Computed values

According to GGA-PBE, BaPbTeSe (R3m) (+1% uniaxial strain along [0001], other dimensions held) has an average distance from each atom to its closest neighbor of 3.262 Å, a shortest bond length from Pb to its first coordination sphere of 3.252 Å and a longest Pb bond length in the first coordination shell of 3.276 Å. According to MACE-MPA-0 (machine-learned potential), AlCo3 (P-3m1, no. 164) (-2% strain applied along the [11-20] axis) has an average volume per atom of 11.6 Å^3/atom. At the BLYP level, NbMo3C2N2 (Pm) shows an average volume per atom of 11.0 Å^3/atom. According to GFN1-xTB (tight binding), Sn3Ge2Si (Cm, no. 8) (-1.2% strain applied along the [100] axis) has an energy relative to the unstrained structure of 0.930 meV per atom and an axial stress under uniaxial loading (tensile positive) of -0.850 GPa. According to MACE-MPA-0 (machine-learned potential), ZrHfO4 (I41/a, no. 88) has a relative energy E_rel (reference: C2/m structure) of -32.03 meV per atom. According to RPBE, cubic perovskite AlLaO3 has an average volume per atom of 11.3 Å^3/atom. In experiments on it, the volume is 11.08 Å³/atom (diffraction). According to GGA-PBE, A-type Y2O3 (P-3m1, no. 164) has a static dielectric constant of 21.8. In experiments on Y2O3 (Ia-3), the static permittivity is 15 (approximate value). According to GGA-PBE, Ta5Ge3 (I4/mcm, no. 140) (with the lattice vectors of Mo5Ge3) has a DOS within ~0.4 eV of EF of 0.442 states/eV per atom.